DFT results

formula, space group, case, theory, remark, result, measured
As5 Ga6 P1, No. 156, -, GFN1-xTB (tight binding), -, K_0 58 GPa, -
B2 N1 P1, No. 115, -, PBEsol+D3, doubtful: the gap is so narrow that the bands may be inverted, electron effective mass 0.21 m₀, -
MgF2, Imma, started as Imma, revPBE+D3(BJ), -, formation energy per atom -3.21 eV/atom, "MgF2 (sellaite, P42/mnm): formation enthalpy -1124.2 kJ/mol (298.15 K)"
Hf1 Mo1 Na2 O6, No. 146, -, SCAN, doubtful: it includes the strain energy of another functional's geometry, formation energy per atom -2.70 eV/atom, -
Ga4 In1 P5, No. 44, -, LDA, -, V/N 20.7 Å3/atom, -
Mg4Zn3O7, R-3m, -1.2% biaxial strain in the (0001) plane, r²SCAN, -, electron effective mass 0.39 m₀, -
β-iron monoboride, -, +1.6% biaxial strain in the (001) plane, r²SCAN, -, magnetic moment per atom 0.93 μB/atom, "unstrained FeB (Pnma): saturation moment per atom 0.549 μB (powder, magnetometry)"
Ge4 Si1 Sn3, No. 38, "+1.6% uniaxial strain along [001], other dimensions held", PBE, -, density of states N(E) averaged over approximately E_F ± 0.2 eV 0.100 states/eV per atom; ΔE vs. the undeformed cell 1.766 meV per atom; uniaxial normal stress (compression negative) 1.254 GPa, -
AuNiPdSn, P3m1, -2.4% biaxial strain in the (11-20) plane, PBE+SOC, -, density of states N(E) averaged over approximately E_F ± 0.2 eV 0.522 states/eV per atom; average v_F 4.449 10⁵ m/s, -
Co1 Os1 Sb4, No. 10, +2% biaxial strain in the (001) plane, LDA, -, V/N 20.8 Å3/atom, -
O4 Ta1 V1, No. 14, on the lattice of TaNbO4, LAK, -, magnetic moment per atom 0.33 μB/atom, -
GST-124 (GeSb2Te4), -, 2D slab, PBEsol, -, electron affinity 4.16 eV, -
In1 Mo1, No. 221, -, PBE, -, V/N 18.2 Å3/atom, -
Al1 Bi2 Ga1, No. 123, -, PBE, -, V/N 25.9 Å3/atom, -
Co3NiFe4, Im-3m, "-4.5% uniaxial strain along [001], other dimensions held", PBE, -, density of states N(E) averaged over approximately E_F ± 0.2 eV 1.024 states/eV per atom; spin polarization ratio near the Fermi energy -71.67 %; maximum local spin moment 2.701 Bohr magnetons; ΔE vs. the undeformed cell 17.04 meV per atom; uniaxial normal stress (compression negative) -11.33 GPa, -
Cr1 O12 Ta1 V4, No. 65, -, PBE, -, magnetic moment per atom 0.39 μB/atom, -
As1 Ga2 P1, No. 8, -3% biaxial strain in the (100) plane, GFN1-xTB (tight binding), -, V/N 22.3 Å3/atom, -
K2TaNbO6, R3m, -, GW (G₀W₀@PBE), -, calculated direct band gap 3.505 eV, -
Cd3S2Te, P3m1, -, Stillinger-Weber (force field), -, lowest ω_opt(Γ) (< 0 if imaginary) 58.51 1/cm, -
Cd1 Mg1 O6 Zn4, No. 10, -0.8% biaxial strain in the (001) plane, mBJ, doubtful, direction-averaged hole mass m_h (harmonic mean) 0.879 m₀, -
platinum(IV) selenide (PtSe2), -, "2D slab, -1.2% uniaxial strain in its plane, at right angles to a shortest lattice vector", PBE, "doubtful: the k-points may have missed a band edge, or a crossing of bands", electron affinity 4.35 eV, -
In4 P1 Sb3, No. 156, -1.6% biaxial strain in the (0001) plane, PBEsol, -, density of states N(E) averaged over approximately E_F ± 0.2 eV 0.053 states/eV per atom; ΔE vs. the undeformed cell 5.107 meV per atom; ⟨σ_∥⟩ (tension positive) -1.616 GPa, -
GeBi3GaSe7, P3m1, -, LDA, -, calculated band gap 0.15 eV, -
wurtzite indium monophosphide, No. 186, -, BLYP, -, lowest ω_opt(Γ) (< 0 if imaginary) 54.14 1/cm, -